How well do first-principles methods describe Na6ZnS4 (P63mc)?

### Band gap
| source | value | notes |
|---|---|---|
| r²SCAN+rVV10 | 2.69 eV | calculated |
| DFT-LDA | 2.00 eV | calculated |
| HSE06 hybrid DFT | 3.24 eV | calculated |
| r2SCAN meta-GGA | 2.75 eV | calculated |
| DFT (PBEsol) | 2.12 eV | calculated |
| HSE06@PBE | 3.22 eV | calculated |
| r²SCAN+D3(BJ) | 2.75 eV | calculated |
| DD-RSH-CAM with spin-orbit coupling | 4.47 eV | calculated |
| lab | 3.47 eV | diffuse reflectance |